Within r²SCAN, TaIrSi (Pnma) is found to have a volume of 14.7 Å³/atom. Experiment gives TaIrSi (Pnma) a volume of 14.64 Å³/atom (diffraction).
Ag2CuPS4 (C2) was studied in HSE06, where its volume equals 20.2 Å³/atom.
Within GGA-PBEsol, okayamalite (Ca2B2SiO7) is found to have a volume of 10.1 Å³/atom. When it is measured, the volume is 10.19 Å³/atom (diffraction).
MnRu3Ge4 (R3) was studied in PET-OMat-S (machine-learned potential), where its volume equals 14.5 Å³/atom.
Within GGA-PBEsol, YZr2Co3 (P4/mmm) is found to have a volume of 16.3 Å³/atom.
Within r²SCAN, In2MnZnF6 (Fm-3m) (-1% uniaxial strain along [110]) is found to have a volume of 14.5 Å³/atom.
Within HSE06, MgO (Pm-3m) (at 16 GPa) is found to have a volume of 8.3 Å³/atom. As measured, MgO (Fm-3m) at ambient pressure has a volume of 9.34 Å³/atom (300 K, diffraction).
Within PET-OMat-S (machine-learned potential), HfRhP (Pnma) is found to have a volume of 15.1 Å³/atom.
Na2AlH5 (P4/mmm) (+1.2% biaxial strain in the (110) plane) was studied in SevenNet-0 (machine-learned potential), where its volume equals 12.1 Å³/atom.
MgPb3Sn2S6 (P3m1) (-0.5% biaxial strain in the (0001) plane) was studied in SevenNet-0 (machine-learned potential), where its volume equals 24.6 Å³/atom.
Within BEEF-vdW, Zr2SnSSe5 (Cm) is found to have a volume of 28.5 Å³/atom.
C6H6In2F2Se4 (P-1) (at 1 GPa) was studied in rVV10, where its volume equals 15.6 Å³/atom.
Within GGA-PBEsol, gamma-Ba4Ta2O9 (P6_3/m) (+2.4% uniaxial strain along [1-100]) is found to have a volume of 17.5 Å³/atom. Experimentally, unstrained Ba4Ta2O9 (P63/m) has a volume of 17.83 Å³/atom (diffraction).
Ba4Cu2Au (P-1) (P-1 order) was studied in GGA-PBEsol, where its volume equals 36.4 Å³/atom.
MoCoGaC (P-3m1) was studied in r²SCAN, where its volume equals 11.7 Å³/atom.
LuMnRh2 (Pmmm) was studied in PET-OMat-S (machine-learned potential), where its volume equals 16.3 Å³/atom.
Within GGA-PBEsol, FeCo3 (I4/mmm) is found to have a volume of 10.6 Å³/atom.
SbAsTe3 (C2/m) was studied in LDA, where its volume equals 29.4 Å³/atom.
Mg2NiLi (Fm-3m) was studied in GGA-PBEsol, where its volume equals 15.5 Å³/atom.
Within PET-OMat-S (machine-learned potential), GaSbO4 (C2/m) is found to have a volume of 12.9 Å³/atom.
Within GGA-PBEsol, Mg2LaTaO6 (R-3) is found to have a volume of 12.8 Å³/atom.
Ni2Cu4Al9 (P-3m1) was studied in MS-PBEl, where its volume equals 14.3 Å³/atom.
Mo2Ru7Co (P3m1) was studied in HSEsol (remark: doubtful), where its volume equals 13.3 Å³/atom.
Sc3GaAl2N6 (Cm) (+1.6% uniaxial strain along [001]) was studied in r²SCAN, where its volume equals 12.3 Å³/atom.